First-principles data

At the DFT-PBEsol level, Al4As3Sb in Pmm2 (at 4.5 GPa) shows a lowest optical phonon at the zone centre (negative if imaginary) of 56.28 cm⁻¹, a mean lattice thermal conductivity at 300 K of 29.26 W/(m K) and a mean lattice thermal conductivity at 300 K with a single isotope of each element of 29.56 W/(m K).

At the DFT-PBEsol level, NiAs-type IrSn in P6$_{3}$/mmc, no. 194 shows an energy of formation of -0.23 eV/atom.

According to DFT (r2SCAN), the Y-Cu-Ga-Al compound YCuGa$_{2}$Al$_{4}$ in P4/mmm, no. 123 has a density of states within about 0.2 eV of the Fermi level of 0.246 states/eV per atom.

According to HSEsol, ordered Mg$_{0.5}$Cd$_{0.5}$SnPAs in P1, no. 1 ([100] axis strained uniaxially by -1.5%) has a lowest optical phonon at the zone centre (negative if imaginary) of 61.41 cm⁻¹.

According to vdW-DF3-opt2, the barium scandium selenide BaScSe$_{2}$ in R-3m, no. 166 has an energy of formation of -1.84 eV/atom.

At the DFT (r2SCAN) level, LaRhAsF in P4/nmm, no. 129 shows an energy of formation of -2.24 eV/atom.

At the rMS-RPBEl level, the yttrium lutetium scandium oxide Y$_{6}$LuScO$_{2}$ in Fm-3m, no. 225 shows a volume of 23.9 Å³/atom.

At the hybrid DFT (HSE06) level, CsK2I3 in P-3m1 shows a lowest optical phonon at the zone centre (negative if imaginary) of 34.95 cm⁻¹.

At the hybrid DFT (HSE06) level, ZnAl2Se4 in P-42m shows a calculated band gap of 3.08 eV. Measurements on ZnAl2Se4 (I-4) find a band gap of 3.5 eV (single crystal, 298 K).

At the DFT-PBEsol level, the Mg-Y-Pt compound MgYPt$_{2}$ in P4/mmm, no. 123 shows a resistivity times mean free path, ρλ (in the basal plane) of 12.59 10⁻¹⁶ Ω m², a resistivity times mean free path, ρλ (along c) of 25.99 10⁻¹⁶ Ω m², a Poisson's ratio (Hill average) of 0.350, a longitudinal speed of sound in a polycrystal of 3.981 km/s, a transverse speed of sound in a polycrystal of 1.910 km/s and an elastic Debye temperature of 243.3 K.

According to hybrid DFT (HSE06), MnCo2In in Fm-3m has a calculated band gap of 0.00 eV.

At the DFT-PBEsol level, ordered BaRhSi$_{1.5}$Ge$_{1.5}$ in C2, no. 5 shows a lowest optical phonon at the zone centre (negative if imaginary) of 86.03 cm⁻¹.

At the SevenNet-l3i5 (machine-learned potential) level, CaZrPt2 in P4/mmm shows a lowest optical phonon at the zone centre (negative if imaginary) of 60.81 cm⁻¹.

According to MACE-MPA-0 (machine-learned potential), Ca4MgZnO6 in C2/m has a shear modulus (Hill average) of 60.72 GPa, a Young's modulus (Hill average) of 155.5 GPa, a highest zone-centre vibration of the computed cell of 519.7 cm⁻¹, an energy of mixing from Ca2ZnO3 and Ca2MgO3 in the P-3m1 structure of -0.617 meV/atom, a Poisson's ratio (Hill average) of 0.280 and a longitudinal speed of sound in a polycrystal of 7.246 km/s.

At the DFT-PBEsol level, cubic zinc peroxide ((110)-plane biaxial strain: +0.5%) shows an energy relative to the unstrained cell of 0.387 meV/atom and a mean in-plane stress, positive in tension of 1.287 GPa.

At the hybrid DFT (HSE06) level, the gallium aluminum phosphide Ga$_{2}$AlP$_{3}$ in I-4m2, no. 119 (at 4.5 GPa) shows a calculated band gap of 2.20 eV.

According to r²SCAN+rVV10, Zn2Cd2SeS3 in P1 has a volume of 22.0 Å³/atom.

According to HISS, Sn$_{2}$Cd$_{3}$SSe$_{4}$ in R3m, no. 160 (remark: doubtful) has a calculated smallest direct gap of 1.232 eV.

At the optPBE-vdW level, the Mg-Rh-Cu compound Mg$_{3}$RhCu$_{2}$ in P4/mmm, no. 123 shows a density of states within about 0.2 eV of the Fermi level of 0.335 states/eV per atom.

According to HSE06+D3, alpha-nitrogen in Pa-3, no. 205 (remark: doubtful: two programs disagree under rev-vdW-DF2) has a calculated band gap of 9.57 eV. As measured, N2 (Pa-3) has an optical gap of 8.5 eV (film, 6 K, VUV absorption).

According to DFT-PBEsol, VCoGa2 in P4/mmm has an energy of formation of -0.26 eV/atom.

At the HISS level, the Pd-Pt-Ag compound PdPt$_{5}$Ag$_{2}$ in Immm, no. 71 ([001] axis strained uniaxially by -0.8%) shows a volume of 15.4 Å³/atom.

According to PET-OMat-S (machine-learned potential), the Ta-Nb-W compound Ta$_{4}$Nb$_{3}$W in P4/mmm, no. 123 has a lowest optical phonon at the zone centre (negative if imaginary) of 34.94 cm⁻¹.

According to DFT-PBEsol, Ge$_{2}$BiSbTe$_{5}$ in Cm, no. 8 has a lowest optical phonon at the zone centre (negative if imaginary) of -43.21 cm⁻¹.